As measured, GaSe (R3m) has a band gap of 3.5 eV (film, doped, 1 layer, 77 K, Scanning tunnelling spectroscopy). PBEsol+D3+SOC predicts that a sheet of γ-GaSe (space group R3m) (1 layer) has a theoretical lowest direct band-gap energy E_dir of 2.092 eV.

PBEsol predicts that N substituting for O (3-fold site) in monoclinic HfO2 (space group P21/c) (6.25% N) has a lattice parameter a of 5.102 Å, a lattice constant b of 5.165 Å, a unit cell dimension c of 5.238 Å, a mean dopant-site bond length (CN = 3) of 2.108 Å and a relative change in mean atomic volume of 0.448 %.

PBE gives a substitutional N atom in a sheet of carbon (3.12% N-doped) a work function of 3.43 eV.

Experiment gives Si3N4 (amorphous) a band gap of 5.0 eV (stoichiometric). HSE06@PBE predicts that beta-silicon nitride (space group #176) has a theoretical maximum gap around the Fermi energy of 5.729 eV and a theoretical HOMO-LUMO gap of 5.729 eV.

r2SCAN gives neutral antisite Zn on the Cd sublattice (site 1 of 2) in magnesium cadmium zinc oxide MgCd2ZnO4 (space group #6) (32 atoms per supercell, pure elements as reference) a formation enthalpy of -0.80 eV.

LDA gives ordered Hg0.8Zn0.2Te(100) surface (space group #119) (4.6 Å thick) a theoretical lowest direct band-gap energy E_dir of 1.499 eV.

GLLB-SC predicts that beta-tin(II) fluoride (space group #19) has a theoretical band-gap energy of 5.09 eV.

PBE gives a (11-20)-oriented slab of intermetallic HfSn (slab thickness of about 8 Å) a theoretical band-gap energy of 0.00 eV.

r2SCAN predicts that a neutral vacant Y site in yttrium nickelate (space group #62) (40-atom simulation cell) has a total spin moment per cell of 5 Bohr magnetons and a maximum local spin moment of 0.794 Bohr magnetons.

PBEsol predicts that the (010) surface of PdPt5Ge3 (space group Amm2) (17.3 Å film) has a mean NN distance of 2.484 Å, an extent of the slab's atomic coordinates along the surface normal of 15.63 Å and a shortest interatomic distance of 2.382 Å.

LDA gives substitutional P on the O site in t-zirconium dioxide (1 out of 16) (remark: doubtful: it includes the strain energy of another functional's geometry) a substitutional energy of 9.20 eV.

r2SCAN gives substitutional Re on the Mo site in 2H-molybdenum diselenide (1 out of 8) (remark: doubtful) a total spin moment per cell of 0.124 Bohr magnetons and a maximum local spin moment of 0.061 Bohr magnetons.